LiCdInTe2Se in Cm was studied in DFT (PBEsol), where its atomic volume equals 31 Å^3/atom.

Within DFT (r2SCAN), Ti3MoC4 in I4/mmm is found to have an atomic volume of 10 Å^3/atom.

Within MACE-MPA-0 (machine-learned potential), ZnCdMg3SeTe4 in Cm is found to have an atomic volume of 33 Å^3/atom.

IrZr3 in Pm-3n was studied in DFT (PBEsol), where its atomic volume equals 19 Å^3/atom. Experimentally, IrZr3 (I-42m) has a volume of 20.59 Å³/atom (diffraction).

Within HSE06+D3(BJ), 2H-TaTe2 in P63/mmc is found to have an atomic volume of 25 Å^3/atom. Experiment gives TaTe2 (C2/m) a volume of 26.32 Å³/atom (diffraction).

Within DFT (PBEsol), BaIrPb in P4/nmm (at 8 GPa) is found to have an atomic volume of 25 Å^3/atom.

α-CF4 in C2/c was studied in rVV10, where its atomic volume equals 13 Å^3/atom. In the lab, CF4 (C2/c) shows a volume of 13.28 Å³/atom (diffraction).

NiCoSi4 in Pmmn (+3% equibiaxial strain in (100)) was studied in WC, where its atomic volume equals 13 Å^3/atom.